First-principles data

Calculations on Ti2ZrBa3O9 (space group P-3m1) with GGA-PBEsol yield a lattice constant a of 5.710 Å, a lattice constant c of 7.003 Å, a density of 6.239 g/cm³ and a mean distance to the nearest neighbour of 2.155 Å.

Calculations on CoCsS2 (space group Immm) (-2.25% biaxial strain in the (100) plane, other dimensions held) with SOGGA yield a density of states within about 0.2 eV of the Fermi level of 0.814 states/eV per atom, a spin polarisation near the Fermi level of -28.10 % and a largest spin moment on one atom of 0.681 μB.

With GGA-PBEsol, we obtain for Pt5PbP (space group P4/mmm) (remark: without LO-TO splitting) a top optical phonon of 347 cm⁻¹.

Calculations on Ca4H6BrCl (space group C2/m) (-3% uniaxial strain along [010]) with r²SCAN yield a hole mass (harmonic mean over directions) of 0.277 m_e, an energy relative to the unstrained cell of 3.196 meV/atom and a uniaxial stress, positive in tension of -2.254 GPa.

Calculations on Zr27O49 (space group P3m1) (+0.8% biaxial strain in the (11-20) plane) with GGA-PBEsol yield an energy relative to the unstrained cell of 1.539 meV/atom and a mean in-plane stress, positive in tension of 2.686 GPa.

With r²SCAN, we obtain for SnAg3Sr4 (space group Pmm2) (+2% biaxial strain in the (001) plane) (remark: doubtful) an energy relative to the unstrained cell of 3.917 meV/atom.

With r²SCAN, we obtain for LaPS (space group Pnma) (+3% uniaxial strain along [100]) a hole mass (harmonic mean over directions) of 2.568 m_e, an energy relative to the unstrained cell of 7.454 meV/atom and a uniaxial stress, positive in tension of 3.320 GPa.

With GGA-PBEsol, we obtain for Mg2GeO4 (magnesium orthogermanate) (space group C2/m) (remark: without LO-TO splitting) a top optical phonon of 721 cm⁻¹. In the lab, Mg2GeO4 (Fd-3m) shows a highest zone-centre phonon of 777 cm⁻¹ (powder, Raman).

Calculations on Cu2SrSiS4 (space group P-42c) (at 4.5 GPa) with r²SCAN yield a volume of 19.9 Å³ per atom.

Calculations on AuNb8 (space group I4/mmm) with LDA (VWN) yield a density of states within about 0.2 eV of the Fermi level of 0.901 states/eV per atom.

With LAK, we obtain for Nb2La2SrO9 (space group I4/mmm) (remark: doubtful: it includes the strain energy of another functional's geometry) an energy of formation of -3.45 eV per atom.

Calculations on CuCaSrN (space group Cmcm) with SevenNet-l3i5 (machine-learned potential) yield a lowest optical phonon at the zone centre (negative if imaginary) of 60.39 cm⁻¹.